Within PET-MAD-S 1.6+D3(BJ) (machine-learned potential), F4 Ge1 [C2/c, no. 15] is found to have a cell volume per atom of 13.8 Å³ per atom. Experimentally, F4 Ge1 (I-43m) has a volume of 16.50 Å³/atom (diffraction).
Ag1 Cs2 F6 Rh1 [Fm3̄m, no. 225] was studied in PET-MAD-S 1.6 (machine-learned potential), where its enthalpy of formation equals -2.29 eV/atom.
SiBr3 [R-3] (on the lattice of SiI3) was studied in r2SCAN+D3(BJ), where its calculated direct gap Eg,dir equals 4.627 eV.
Within r2SCAN, Au5 In4 Ni1 [C2/m, no. 12] is found to have an a of 18.78 Å, a cell parameter along the b axis of 4.030 Å, a c lattice constant of 5.457 Å, a mass density of 12.24 g cm⁻³, an average nearest-neighbor distance of 2.689 Å and a β (conventional cell) of 99.25 °.
Within HSE06, Al2 As7 B3 Ga2 [R3m, no. 160] (-1.5% biaxial strain in the (0001) plane) is found to have a calculated energy gap of 1.04 eV.
C₂₂H₁₈O₂ [P1̄, no. 2] (at 0.5 GPa) was studied in HSE06+D3(BJ) (remark: doubtful: the cell isn't fully relaxed), where its calculated direct gap Eg,dir equals 3.213 eV and its hole effective mass mh* harmonically averaged over directions equals 3.782 m_0.
Within r2SCAN, Cd1 Mg4 O5 [I4/mmm, no. 139] is found to have an enthalpy of formation of -2.59 eV/atom.
Within PET-MAD-S 1.6 (machine-learned potential), MgYCu4 [F-43m] is found to have a cell volume per atom of 15.3 Å³ per atom.
S4 Te1 Zr1 [P2/m, no. 10] was studied in r2SCAN+D3(BJ), where its calculated direct gap Eg,dir equals 1.246 eV.
Within r2SCAN+D3(BJ), CN6O [Pnma] (at 3 GPa) is found to have a cell volume per atom of 11.1 Å³ per atom. When CN6O (Pnma) at ambient pressure is measured, the volume is 13.58 Å³/atom (150 K, diffraction).
B2 In1 N3 [P6₃/m, no. 176] (at 2 GPa) was studied in r2SCAN, where its hole effective mass mh* harmonically averaged over directions equals 1.590 m_0.
Within HSE06, Co1 Si1 Zr1 [Pnma, no. 62] (+1.5% biaxial strain in the (100) plane) is found to have a DOS within ~0.4 eV of EF of 0.472 states/eV per atom, an E_strain of 7.516 meV atom⁻¹ and a mean biaxial stress (tension positive) of 5.418 GPa.